{"compound": "ordered Mg0.125Cd0.75Zn0.125Se", "space_group": "No. 111", "method": "HSE06", "computed largest spacing between adjacent energy levels near the Fermi level [eV]": 1.828, "computed energy separation between the highest filled and lowest empty states [eV]": 1.828}
{"compound": "titanium palladium indium antimonide Ti2Pd2InSb", "space_group": "No. 43", "method": "HSE06", "computed largest spacing between adjacent energy levels near the Fermi level [eV]": 0.735, "computed energy separation between the highest filled and lowest empty states [eV]": 0.735}
{"compound": "lead zinc sulfide PbZn3S4", "space_group": "No. 215", "system": "Sb_Pb, 1 out of 4", "method": "HSE06", "computed largest spacing between adjacent energy levels near the Fermi level [eV]": 1.530, "computed energy separation between the highest filled and lowest empty states [eV]": 0.000}
{"compound": "orthorhombic perovskite KNbO3", "system": "Si_O (6-fold site), 1 out of 18", "method": "PBEsol", "computed largest spacing between adjacent energy levels near the Fermi level [eV]": 0.893, "computed energy separation between the highest filled and lowest empty states [eV]": 0.264}
{"compound": "NaPPdS4", "space_group": "No. 69", "method": "HSE06", "computed largest spacing between adjacent energy levels near the Fermi level [eV]": 2.188, "computed energy separation between the highest filled and lowest empty states [eV]": 2.188}
{"compound": "ordered W0.4Mo0.6Se2", "system": "S_Se (site 2 of 5) in a sheet, 1 out of 20", "method": "HSE06", "computed largest spacing between adjacent energy levels near the Fermi level [eV]": 1.993, "computed energy separation between the highest filled and lowest empty states [eV]": 1.993}
{"compound": "monoclinic wolframite NbO4Sc", "method": "HSE06", "computed largest spacing between adjacent energy levels near the Fermi level [eV]": 5.136, "computed energy separation between the highest filled and lowest empty states [eV]": 5.136, "measured": "optical gap = 4.8 eV (from a fit with excitons, not a Tauc plot, at room temperature, by diffuse reflectance, on a powder)"}
{"compound": "tantalum niobium oxide TaNbO5", "space_group": "No. 10", "system": "S_O (site 4 of 6), 1 out of 20", "method": "GW (G0W0@r²SCAN)", "computed largest spacing between adjacent energy levels near the Fermi level [eV]": 2.899, "computed energy separation between the highest filled and lowest empty states [eV]": 2.899}